First-principles data

Crystal	Symmetry	Theory	Volume [A^3/atom]	observed
monoclinic Tb2Cu(SO4)2(OH)4	P2_1/c, No. 14	r2SCAN+U	11	volume 10.72 Å³/atom (293 K, diffraction)
CuSb	P63/mmc	DFT (r2SCAN)	19	-
tetragonal HfTa2Fe3	P4/mmm, No. 123	DFT (r2SCAN)	15	-
tetragonal Cs2TlCa2F7	I4/mmm, No. 139	DFT (r2SCAN)	20	-
triclinic vanadium(II) phosphate	P-1, No. 2	r2SCAN+U	11	-
cubic Fr2NaNpCl6	Fm-3m, No. 225	r2SCAN+U	33	-
monoclinic CuHgPO4	C2/m, No. 12	DFT (r2SCAN)	14	-
monoclinic Ba2InGa2Sb4	C2/m, No. 12	r2SCAN+rVV10	31	-
orthorhombic Co2Ir	Pnma, No. 62	DFT (r2SCAN)	12	-
monoclinic Mg4IrAg	C2/m, No. 12	DFT (r2SCAN)	18	-
monoclinic NaCuAsO4	P2_1/c, No. 14	r2SCAN+U	12	volume 12.06 Å³/atom (293 K, diffraction)
Na3Bi2PuS6	C2/m	DFT (r2SCAN)	24	-
orthorhombic Pd4SiAs	Pnma, No. 62	DFT (r2SCAN)	15	-
rhombohedral V3Ru3Si2	R3m, No. 160	DFT (r2SCAN)	13	-
tetragonal Sc3MgPd12	P4/mmm, No. 123	DFT (r2SCAN)	16	-
Cs2Ag2CaCl6	C2/m	r2SCAN+rVV10	30	-
K2OsO2Br4	I4/mmm	r2SCAN+rVV10	26	-
rhombohedral CaCo(CO3)2	R-3, No. 148	r2SCAN+U	11	-
Rb4CeAc3S8	R-3m	r2SCAN+rVV10	32	-
tetragonal YCuSb2	P4/nmm, No. 129	DFT (r2SCAN)	23	-
monoclinic Ba3PuO6	P2_1/c, No. 14	DFT (r2SCAN)	18	-
orthorhombic Y3RuN	Cmcm, No. 63	DFT (r2SCAN)	20	-
trigonal BiNiNpO6	P-31c, No. 163	r2SCAN+U	14	-
BaGeSiS4	P21/m	r2SCAN+rVV10	25	-